Computed values

Formula; Space group; Case; measured; Method; Remark; Mean atomic volume [Å3/atom]
RbCr5S8; C2/m; +1.5% biaxial strain in the (001) plane; unstrained RbCr5S8 (C2/m): volume = 18.40 Å³/atom (diffraction); PET-OMat-S (machine-learned potential); -; 19.5
Ga₄AlAs₃Sb₂; Imm2, orthorhombic; (100) biaxial strain, ε = +0.75%; -; PBEsol; -; 25.3
Rb₂Na₃Br₅; C2/m, monoclinic; -1% [001] uniaxial strain; -; PET-OMat-S+D3(BJ) (machine-learned potential); -; 31.9
C₁₀H₆S₂; P1̄, triclinic; -; volume = 11.80 Å³/atom (298 K, diffraction); r²SCAN+D3(BJ); -; 11.1
L21 PrAg₂In; -; -; volume = 22.13 Å³/atom (diffraction); r2SCAN; "not the ground state; doubtful: the run may have ended in a false, metastable or unconverged electronic or spin state"; 22.7
Y₃IrCuNiAl₃; P6̄2m, hexagonal; -; -; PBEsol; -; 18.5
Sn₃SeTe₂; P3̄m1, trigonal; -; -; PET-OMAD-S (machine-learned potential); -; 29.3
TaSeS; R-3m; -; -; r²SCAN+D3(BJ); -; 21.1
Nb₂Cu; P6₃/mmc, hexagonal; pressure: 5 GPa; -; mBEEF; -; 15.2
HfAu₂; I4/mmm, tetragonal; pressure: 3 GPa; -; WC; -; 17.9
Rh₄Ni₃PtGe₄; P4̄3m, cubic; pressure: 3 GPa; -; PET-OMAD-S (machine-learned potential); -; 14.3
LiHf₂Cl₆; P3̄1m, trigonal; pressure: 1 GPa; -; r2SCAN; -; 21.1
Bi₆S₂Te₇; C2/m, monoclinic; (100) biaxial strain, ε = -1.5%; -; rev-vdW-DF2; -; 32.3
Ca₂CdO₂I₂; C2/m, monoclinic; -; -; SevenNet-0 (machine-learned potential); -; 24.9
benzene chromium tricarbonyl; P2₁/m, monoclinic; -; volume = 11.10 Å³/atom (100 K, diffraction); r²SCAN+rVV10; -; 10.4
Co5Ni; Cmmm; -; -; EAM (force field); -; 11.1
PtPd2Au; P4/mmm; +3% biaxial strain in the (001) plane; -; LDA; -; 15.0
Cs₂NiF₅; P4/mmm, tetragonal; -; -; HSE06; -; 21.5
Hf3Zr2NbN6; P3m1; -; -; HISS; -; 11.4
La₂NiAl₄Ge₂; I4/mmm, tetragonal; -; -; r2SCAN; -; 20.1
C6H2B2Cl2Se4; P-1; -; -; r²SCAN+D3(BJ)-ATM; -; 19.4
Sc₃NiZn₂; P3̄m1, trigonal; pressure: 6 GPa; -; r2SCAN; -; 16.5
BaBiCuS₃; Cmcm, orthorhombic; -; -; r2SCAN; -; 24.1
Cu₃AgPb₂Te₆; P1, triclinic; +3% [001] uniaxial strain; -; HSE06; -; 31.4